Calculated properties

GGA-PBEsol predicts that IrRu3Se8 (space group R-3) has a cell volume per atom of 17.4 Å^3/atom.

GGA-PBEsol predicts that LiAgF2 (space group P63/mmc) has a cell volume per atom of 10.7 Å^3/atom.

GGA-PBEsol gives Y2GeMoS8 (space group I-4m2) a cell volume per atom of 24.2 Å^3/atom.

GGA-PBEsol gives MgHg2S2Se (space group I-4m2) a cell volume per atom of 25.6 Å^3/atom.

GGA-PBEsol predicts that HfV3Si4Ge4 (space group C222) has a cell volume per atom of 14.2 Å^3/atom.

As measured, CsI (Pm-3m) has a volume of 47.62 Å³/atom (diffraction). MACE-MPA-0 (machine-learned potential) gives CsCl-type CsI (space group Pm-3m) a cell volume per atom of 51.2 Å^3/atom.

GGA-PBE gives beta-Nb2N (space group P-31m) a cell volume per atom of 13.6 Å^3/atom.

GGA-PBE predicts that W3Mo3B2P2 (space group Amm2) has a cell volume per atom of 12.9 Å^3/atom.